crystal & symmetry & method & result & lab value \\
\hline
alpha-magnesium dichloride & R-3m & GLLB-SC & hole conductivity effective mass (directional harmonic mean) 1.476 mₑ & - \\
cubic strontium tin oxide & Pm-3m & revPBE & cell volume per atom 14.1 Å3/atom & SrSnO3 (Pnma): volume 13.13 Å³/atom (diffraction) \\